cerium rhodium germanide Ce2RhGe3 in Pmm2 by r2SCAN -> volume per atom 22 Å^3/atom
CrZn15Ge16P32 in I-4 by HSE06 -> volume per atom 20 Å^3/atom
titanium indium oxide Ti3InO in Cmcm by r2SCAN -> volume per atom 15 Å^3/atom
Ag4HgSi2S7 in Cc by r2SCAN -> volume per atom 22 Å^3/atom
Pb2UTeO8 in P21/c by r²SCAN+rVV10 -> volume per atom 15 Å^3/atom; vs lab value: volume 14.77 Å³/atom (296 K, diffraction)
Na2SnSi3O9 in P6_3/m by HSE06 -> volume per atom 13 Å^3/atom
WIn31P32 in P-43m by r²SCAN+rVV10 -> volume per atom 25 Å^3/atom
CuPt-type In0.5Ga0.5P by r2SCAN -> volume per atom 23 Å^3/atom
GaAl7Te16O44 in P1 by r²SCANh -> volume per atom 14 Å^3/atom
Ni5GeP in P4/mmm by r2SCAN -> volume per atom 11 Å^3/atom
Fe-Pt-Ag compound Fe3Pt4Ag in P4/mmm by r2SCAN -> volume per atom 15 Å^3/atom
CaCTeO5 in Pbca by r2SCAN -> volume per atom 13 Å^3/atom; vs lab value: volume 12.92 Å³/atom (diffraction)
Y2OBr2 in R-3m by vdW-DF3-opt2 -> volume per atom 22 Å^3/atom
zinc beryllium telluride ZnBe3Te4 in P-43m by r²SCAN+rVV10 -> volume per atom 24 Å^3/atom
Ag2ZnGeTe4 in I-4 by HSE06 -> volume per atom 31 Å^3/atom
Ca-Pd compound Ca6Pd5 in Immm by r2SCAN -> volume per atom 24 Å^3/atom
SiTeS in C2/m by r2SCAN -> volume per atom 33 Å^3/atom
chromium vanadium oxide Cr2V3O12 in Pbcn by r2SCAN -> volume per atom 14 Å^3/atom
La-Mg-Al compound La6Mg22Al in Fm-3m by r2SCAN -> volume per atom 27 Å^3/atom
magnesium gallium telluride MgGa2Te4 in I-4 by HSE06 -> volume per atom 33 Å^3/atom
thallium bismuth chloride Tl3BiCl6 in P4_2/m by r²SCAN+rVV10 -> volume per atom 29 Å^3/atom
MoTe2O7 in P21/c by HSE06 -> volume per atom 16 Å^3/atom; vs lab value: volume 14.65 Å³/atom (diffraction)
ordered TlSe0.5S0.5 in Fmmm by r²SCAN+rVV10 -> volume per atom 27 Å^3/atom
Mg3Au in P63/mmc by r2SCAN -> volume per atom 20 Å^3/atom; vs lab value: volume 19.72 Å³/atom (diffraction)